Computed values

compound & symmetry & functional & remark & result & experiment \\
\hline
GeAs₂S₂Te₂ & Cm & MACE-MPA-0 (machine-learned potential) & - & V/N 29.1 Å^3/atom & - \\
L10 PtZn & - & PBE & - & V/N 14.6 Å^3/atom & volume 14.40 Å³/atom (diffraction) \\
AgZn₂GaO₄ & P2/m & PBE+D3 & - & hole eff. mass (directional harmonic avg.) 0.679 m_0 & - \\
NaScHf₂O₆ & Pmm2 & PBEsol & - & V/N 13.4 Å^3/atom & - \\
TiO2 & Pnma & r2SCAN & - & theoretical min. direct gap 3.611 eV & TiO2 (anatase, I41/amd): smallest direct gap 3.98 eV (experiment quoted from earlier work) \\
Tl₂MnNb₆O₁₈ & P3̄m1 & PBE+U & - & magnetization M 0.11 μ_B/atom & - \\
Sb₂TeSe & R3̄m & r2SCAN & doubtful & ⟨vF⟩ 10.96 10⁵ m/s & - \\
ScCu₂GaO₄ & C2/m & PBEsol & - & formation energy per atom -1.89 eV atom⁻¹ & - \\